GGA-PBE gives Ba<sub>2</sub>O<sub>6</sub>PbSn [#87] a V/N of 15.6 Å^3/atom. GGA-PBE gives alpha-quartz SiO2 [P3121] a V/N of 13.3 Å^3/atom. When SiO2 (P3121) is measured, the volume is 12.56 Å³/atom (diffraction).